DFT results

When KGaSe2 [I-42d] is calculated with PBEsol (remark: without LO-TO splitting), the highest zone-center phonon is 253 cm⁻¹.
We ran PBEsol on RbCaCO₃F [P6̄m2] (in the unit cell of RbSrCO₃F) and found that its static dielectric constant is 13.7.
When Rb₂Na₄Ag₂SO₃ [Pm] is calculated with PBEsol, the transverse speed of sound in a polycrystal is 1.891 km/s and the elastic Debye temperature is 227.0 K.
When Rb₂SiP₂ [Ibam] (in the unit cell of K₂SiP₂) is calculated with r2SCAN, the static dielectric constant is 8.2.
When TiFeCoSi [F4̄3m] is calculated with r2SCAN, the volume is 11.5 Å³ per atom.
In the lab, Ga2Se3 (Cc) shows a volume of 24.56 Å³/atom (diffraction). When Ga2Se3 [I41md] is calculated with LDA, the volume is 26.5 Å³ per atom.
When In₃Al₂P₂As₃ [R3m] is calculated with r2SCAN (remark: without LO-TO splitting), the highest zone-center phonon is 434 cm⁻¹.
When Zn₂GeSiN₄ [I4̄2m] (uniaxial strain ∥ [001]: -3%, transverse dimensions constant) is calculated with AM05, the calculated band gap is 2.10 eV.
We ran HSE12s on MoVS₂Se₂ [P3m1] (under 2 GPa pressure) and found that its largest spin moment on one atom is 1.187 μB.
We ran HSE06 on SrMoF₆ [C2/m] and found that its largest spin moment on one atom is 1.258 μB.
We ran Stillinger-Weber (force field) on Hg₃SSe₂ [P3m1] (uniaxial strain ∥ [112̄0]: -2.4%, transverse dimensions constant) and found that its energy relative to the unstrained cell is 4.281 meV/atom and its uniaxial stress, positive in tension is -2.135 GPa.
We ran r2SCAN on β-bismuth tetratitanate (ε_biax = -2% in the (001) plane) and found that its lowest optical phonon at the zone centre (negative if imaginary) is -35.63 cm⁻¹.
We ran r2SCAN on SrCu₂P₄ [I4/mmm] and found that its formation energy is -0.46 eV per atom.
We ran PET-OMAD-S (machine-learned potential) on La₂Pd₂PBiO₂ [P4mm] (under 5 GPa pressure) and found that its lowest optical phonon at the zone centre (negative if imaginary) is -56.71 cm⁻¹.
When WRuAl [P3₁12] (in the unit cell of WCuAl) is calculated with PBEsol, the density of states within about 0.2 eV of the Fermi level is 0.685 states/eV per atom.
In the lab, NaSr4B3N6 (Im-3m) shows a volume of 15.48 Å³/atom (diffraction). We ran PBEsol on NaSr4B3N6 [Im-3m] and found that its volume is 15.0 Å³ per atom.
We ran SevenNet-l3i5 (machine-learned potential) on AuRhO₂ [P6₃/mmc] and found that its lowest optical phonon at the zone centre (negative if imaginary) is 45.05 cm⁻¹.
We ran r2SCAN on NbTiC₂ [P4/mmm] (in the unit cell of ZrTiC₂) and found that its density of states within about 0.2 eV of the Fermi level is 0.337 states/eV per atom, its mean Fermi velocity is 6.209 10⁵ m/s, its Drude plasma energy (mean over directions) is 5.686 eV, its Drude plasma energy (in the basal plane) is 5.620 eV, its Drude plasma energy (along c) is 5.817 eV and its resistivity times mean free path, ρλ (mean over directions) is 10.24 10⁻¹⁶ Ω m².
When ordered Ba₂Zn₀.₇₅Cd₀.₂₅ [C2/m] is calculated with r2SCAN, the volume is 44.5 Å³ per atom.
We ran PBEsol on CaLuGaSi [Amm2] and found that its density of states within about 0.2 eV of the Fermi level is 0.692 states/eV per atom, its shear modulus (Hill average) is 47.09 GPa, its Young's modulus (Hill average) is 114.5 GPa, its Drude plasma energy (mean over directions) is 3.379 eV, its resistivity times mean free path, ρλ (mean over directions) is 15.68 10⁻¹⁶ Ω m² and its Poisson's ratio (Hill average) is 0.216.
When BaCa₂Si₆ [R3̄] is calculated with PET-OMAD-S (machine-learned potential), the shear modulus (Hill average) is 33.79 GPa, the Young's modulus (Hill average) is 85.02 GPa, the highest zone-centre vibration of the computed cell is 427.6 cm⁻¹, the energy of mixing from BaSi2 and CaSi2 in the P-3m1 structure is 8.895 meV/atom, the Poisson's ratio (Hill average) is 0.258 and the longitudinal speed of sound in a polycrystal is 5.680 km/s.
When β-Ti3Au [Pm-3n] is calculated with OFR2 (remark: doubtful: it includes the strain energy of another functional's geometry), the formation energy is -0.38 eV per atom.
When NaLi₂P [R3m] is calculated with RPA@r2SCAN, the formation energy is -0.66 eV per atom.
When YNiAuZn [R3m] (in the unit cell of YNiCuZn) is calculated with HSE06 (remark: without LO-TO splitting), the highest zone-center phonon is 236 cm⁻¹.